formula  symmetry  theory  remark  result  experiment
CsSc5AlTe2  P4/mmm  PBE  -  volume 29.3 Å³/atom  -
Li2Po  Fm-3m  r²SCAN  -  density 4.90 g/cm³; energy above competing phases -229 meV/atom; cohesive energy 2.78 eV/atom  -
K3RhCl6  P21/c, #14  r²SCAN  -  density 2.59 g/cm³; energy above competing phases 23 meV/atom; cohesive energy 3.28 eV/atom  -
K5GdO4  Pmmn, #59  a learned potential, harmonic, on a structure that the potential relaxed and DFT didn't  -  lowest optical phonon at Γ (negative if imaginary) by a learned potential 57 cm⁻¹; highest phonon at Γ without the LO shift by a learned potential 545 cm⁻¹; lowest phonon among the waves that double the cell (negative if imaginary) by a learned potential 30 cm⁻¹; most imaginary phonon (negative, or 0 if there is none) by a learned potential 0 cm⁻¹; top of the phonon spectrum by a learned potential 547 cm⁻¹; mean phonon frequency by a learned potential 202 cm⁻¹  -
Si: the Si(001) surface with 1 As, 2 P and 2 H added, structure b3f18b  -  r²SCAN  -  energy from the start -2.90 eV  -
Ba2Pd2Zn  P-3m1, #164  a learned potential, on a structure that the potential relaxed and DFT didn't  -  volume by a learned potential, on a structure that it relaxed and DFT didn't 31.38 Å³ per atom; formation energy by a learned potential, on a structure that it relaxed and DFT didn't -0.513 eV per atom; energy above rivals by a learned potential, on a structure that it relaxed and DFT didn't 43 meV per atom  -
RbGeI3  P212121  HSE06  -  calculated least direct gap 2.93 eV  -
Au3Ag/Ir(111), 200 °C, 1000 Pa  -  RPBE  counted from water less hydrogen  energy of adsorbed O 2.67 eV  -
deuterium dissolved in a dilute Ir–Ru alloy (220 ppm Ru) at 530 °C  -  PBE with harmonic transition-state theory and trapping  -  log10 of the permeability in mol/(m s Pa^½) -15.91  -
Rb2SiCl6  Fm-3m, #225  r²SCAN+rVV10  -  energy of formation -1.86 eV/atom  -
ZnTe, doped with 10^16.55 cm⁻³ Na, grown at 450 °C with anion share 1  -  VASP (PBEsol)  -  log10 of the holes per cm³ 17.80; acceptor level 0.0447 eV  -
Sc2CF2  P-3m1, #164  HSE06  -  calculated band gap 1.85 eV  -
Ca3Mg5Cu2P6  P3m1, #156  r²SCAN+rVV10  -  calculated band gap 0.64 eV  -
GaAs with Zn impurities at 10^16.9 cm⁻³, grown at 1000 °C under conditions corresponding to 0.6 on a scale from anion-poor (0) to anion-rich (1)  -  VASP (PBEsol with hybrid band edges)  -  log10 of the holes per cm³ 16.86; log10 of the compensating charge per cm³ 15.82; log10 of the solubility per cm³ 20.44; supersaturation -1.64 eV  -
La2GeI2  P-3m1, #164  vdW-DF-cx  -  energy of formation -1.28 eV/atom  -
4H-SiC, doped with 10^20.15 cm⁻³ Al, grown at 2100 °C with anion share 1  -  VASP (PBEsol with hybrid band edges)  -  log10 of the holes per cm³ 17.76; log10 of the solubility per cm³ 20.24; supersaturation -0.0669 eV  -
GaAl3Sb4  I-42m  r²SCAN+D4  -  volume 29.0 Å³/atom  -
(001) Li7O2I3 surface  I4/mmm, #139  r²SCAN+D4  -  surface energy 0.10 J/m2  -
Ca in 6 nm of Ga19In17N36  -  drift-diffusion with HSE06 capture coefficients and radiative matrix elements  -  log10 of the internal quantum efficiency at 10 A/cm² 1.86 %  -
Li2ZnGeO4  I-4, #82  r²SCAN+rVV10  -  density 4.21 g/cm³; energy above competing phases 15 meV/atom; cohesive energy 4.61 eV/atom  -
(001) PtRhO2N surface  P21/c, #14  r²SCAN  -  surface energy 1.49 J/m2  -
chalcopyrite ZnSnAs2  I-42d  HSE06  -  calculated least direct gap 0.76 eV  band gap = 0.7 eV
BaSrFe2O6  P4/mmm  r²SCAN  -  volume 11.7 Å³/atom  -
ThNi2Si2  I4/mmm, #139  PBE  -  volume 16.0 Å³/atom  volume = 15.87 Å³/atom (diffraction)